O2 Ta1 (P4$_2$/mnm), cell parameters taken from VO$_2$ by PET-OMat-S (machine-learned potential) (remark: doubtful: it relaxed to a cell whose proportions differ from the given one's by over 8%; without LO-TO splitting) → highest zone-center phonon 845 cm-1
Al6 As5 Bi2 Ga1 (R3m) by DFT-PBEsol (remark: without LO-TO splitting) → highest zone-center phonon 358 cm-1
Pb2CdI6 (P-31m), -1.5% biaxial strain in the (0001) plane by rVV10 (remark: without LO-TO splitting) → highest zone-center phonon 118 cm-1
LiNbO3-type MgTiO3 (R3c), +2% biaxial strain in the (10-10) plane, other dimensions held by DFT-PBEsol (remark: without LO-TO splitting) → highest zone-center phonon 761 cm-1 [observed: unstrained MgTiO3 (R-3): highest zone-centre phonon = 714 cm⁻¹ (powder, 293 K, Raman spectroscopy)]
Ag2 Se1 Sr1 Te1 (P3m1) by PET-OMAD-S (machine-learned potential) (remark: without LO-TO splitting) → highest zone-center phonon 149 cm-1
2H-AlN, under biaxial strain of -2.25% in the (11-20) plane by DFT-PBEsol (remark: without LO-TO splitting) → highest zone-center phonon 740 cm-1 [observed: AlN (F-43m): highest zone-centre phonon = 646 cm⁻¹ (film, infrared spectroscopic ellipsometry)]
Ru1 Ti2 (P-3m1) by DFT-PBEsol (remark: without LO-TO splitting) → highest zone-center phonon 291 cm-1
Pt2Mo-type VNi2 (Immm) by DFT-PBEsol (remark: without LO-TO splitting) → highest zone-center phonon 278 cm-1
Ge1 Mg1 Se3 (R-3) by MACE-MPA-0 (machine-learned potential) (remark: without LO-TO splitting) → highest zone-center phonon 230 cm-1
Br1 Cl1 Nb1 (P3m1) by DFT (LDA) (remark: doubtful: the cells may be in different spin or electronic states, so their differences needn't come from the stated change; without LO-TO splitting) → highest zone-center phonon 310 cm-1
Cd1 F6 Ga1 In1 (P312), under biaxial strain of +1.2% in the (0001) plane by DFT-r2SCAN (remark: without LO-TO splitting) → highest zone-center phonon 501 cm-1
Cs2Rb2BeAsP (R3m), +1.5% biaxial strain in the (0001) plane by DFT-r2SCAN (remark: without LO-TO splitting) → highest zone-center phonon 825 cm-1
La1 Ru2 Sn2 Sr1 (P4mm) by MACE-MPA-0 (machine-learned potential) (remark: without LO-TO splitting) → highest zone-center phonon 183 cm-1
antiperovskite Ca3AuN by DFT-r2SCAN (remark: without LO-TO splitting) → highest zone-center phonon 331 cm-1
WC-type MoN (P-6m2), +2.4% shear strain between [11-20] and [0001] by DFT (LDA) (remark: without LO-TO splitting) → highest zone-center phonon 560 cm-1
B5 P3 Sb2 (R3m), (0001)-plane biaxial strain: +3%, cell clamped out of plane by SevenNet-0+D3(BJ) (machine-learned potential) (remark: without LO-TO splitting) → highest zone-center phonon 692 cm-1